Simulation summary

## ThFr2At6 (Fm-3m), I(At) center, 1 in every 24 substituted
HSE06 results
calculated maximum gap around the Fermi energy: 3.557 eV
calculated E_LUMO − E_HOMO: 3.557 eV

## Ga4In2Te5Se, nanosheet
HSE06 results
remark: doubtful
ionization energy: 5.6 eV

## Ti2Rh4NiPd (Cmmm)
GGA-PBEsol results
atomic volume: 13 Å3/atom

## W4Fe6V6ZrHf7 (R3m)
r²SCAN results
crystallographic density D_x: 11.71 g/cm³
mean NN distance: 2.700 angstrom
unit-cell parameter a: 5.133 angstrom
lattice parameter c: 50.68 angstrom
mean interatomic distance between zirconium and its 16 nearest neighbouring atoms: 3.031 angstrom
mean interatomic distance between hafnium and its 16 nearest neighbouring atoms: 3.054 angstrom

## BaPd2P4 (I4/mmm)
r²SCAN results
density of states within about 0.4 eV of the Fermi energy: 0.275 states/eV per atom

## Ti2Ba2O5 (P4/mmm), neutral Ba(Ti) center, 36-atom simulation cell
GGA-PBEsol results
density of states within about 0.4 eV of the Fermi energy: 0.332 states/eV per atom

## In2Te5(II)
HSE06+D3(BJ) results
calculated bandgap: 1.1 eV

## Rh3S8 (R-3), Br(S) center (4-fold site), 1 in every 24 substituted
MS-B86bl results
remark: doubtful: it includes the strain energy of another functional's geometry
substitutional energy: 1.2 eV

## GaIn7Se6S2 (P3m1), Cd(In) center (site 2 of 7), 1 in every 21 substituted
rVV10 results
substitutional energy: 0.6 eV

## MgSrS2O8 (R-3), neutral O(i) center, 48-atom simulation cell
r²SCAN+D4 results
calculated maximum gap around the Fermi energy: 5.681 eV
calculated E_LUMO − E_HOMO: 5.681 eV

## La2Pt3NiSi4 (P-4m2), neutral Pt-on-La antisite, 30-atom cell
GGA-PBEsol results
density of states within about 0.4 eV of the Fermi energy: 0.497 states/eV per atom

## MgV2Cl6 (C2/m), sheet, 2 layers
HSE12 results
remark: not the ground state; doubtful
m_h* (harmonic average over directions): 5.255 mₑ

## ordered ZnS0.5Te0.5 (Cm), neutral H(i) center, 36-atom cell, chemical potentials of the pure elements
HSE06 results
remark: doubtful: it includes the strain energy of another functional's geometry
ΔE_f: 2.2 eV

## (001) IrK2O4 surface (C2/m), film thickness 17.4 Å
LDA results
remark: doubtful: the smearing may have much effect on the result
spin polarization near E_F: 69.40 %
maximum spin magnetic moment on a single atom: 0.371 μ_B

## (110) ZnCaBa surface (P4/nmm), film thickness 8.1 Å
HSE12s results
remark: doubtful: it includes the strain energy of another functional's geometry
surface formation energy: 0.4 J/m2

## (110) Sn2InZr surface (P4/mmm), film thickness 10.9 Å
MACE-MPA-0 (machine-learned potential) results
surface formation energy: 0.6 J/m2

## CdGeO3 perovskite (Pnma)
HSEsol+SOC results
calculated bandgap: 2.9 eV

## (110) ZnCu2Zr surface (Fm-3m), film thickness 6.5 Å
HSE06 results
remark: doubtful: it includes the strain energy of another functional's geometry
surface formation energy: 1.8 J/m2

## InAgAu (I4mm)
LDA results
density of states within about 0.4 eV of the Fermi energy: 0.286 states/eV per atom

## Cu3Ti (Pmmn)
WC results
density of states within about 0.2 eV of the Fermi energy: 0.654 states/eV per atom

## (100) RhZr4Ge surface (I422), film thickness 13.1 Å
HISS+SOC results
density of states within about 0.2 eV of the Fermi energy: 0.693 states/eV per atom

## CuRb2Cl2Br2 (Cmce)
GGA-PBEsol results
unit-cell parameter a: 16.25 angstrom
b lattice parameter: 7.113 angstrom
lattice parameter c: 7.113 angstrom
crystallographic density D_x: 3.757 g/cm³
mean NN distance: 2.638 angstrom
separation of the closest pair of atoms: 2.268 angstrom
measured: a = 16.252, b = 7.242, c = 7.26 Å (diffraction, on the paper's own axes)

## β-As2Te3 (R-3m), sheet, 2 layers
MVS results
CBM depth below vacuum: 4.1 eV

## Co2ZrSi2 (I4/mmm), Zn substituting for Co, 1 in 10
GGA-PBEsol results
substitutional energy: 1.6 eV

## TlK2Cl3 (Immm), neutral Tl(K) center, 30-atom cell, chemical potentials of the pure elements
HSE06 results
ΔE_f: 2.0 eV

## Fe2YGeP (I4mm)
r²SCAN results
density of states within about 0.4 eV of the Fermi energy: 0.595 states/eV per atom

## Sn3Zr2S10 (P-3m1), neutral V(Sn) center (site 1 of 2), 45-atom simulation cell
HSE06+D3(BJ) results
calculated maximum gap around the Fermi energy: 0.656 eV
calculated E_LUMO − E_HOMO: 0.656 eV

## Ag2O3 (Fdd2), Hf(Ag) center, 1 in every 12 substituted
HSE06 results
substitutional energy: -10.4 eV

## GaAg2BO4 (I-4), Zn(Ga) center, 1 in every 5 substituted
r²SCAN+D3(BJ)-ATM results
net μ_spin per cell: 1 μ_B
maximum spin magnetic moment on a single atom: 0.077 μ_B

## PbLi2GeCl6 (R3), Ni(Li) center (site 1 of 2), 1 in every 6 substituted
r²SCAN results
net μ_spin per cell: 1 μ_B
maximum spin magnetic moment on a single atom: 1.003 μ_B

## AlGeP (P3m1), Sn(Ge) center (next to 1 Al and 3 Ge), 1 in every 8 substituted
PBEsol+D3 results
remark: doubtful: it includes the strain energy of another functional's geometry
substitutional energy: 0.5 eV

## CoTa2 (I4/mcm), Mg(Co) center, 1 in every 8 substituted
r²SCAN results
unit-cell parameter a: 6.142 angstrom
lattice parameter c: 4.983 angstrom
doped-site bond distance d_avg, averaged over the 10 nearest neighbours: 2.689 angstrom
ΔV_atom/V_atom: 2.432 %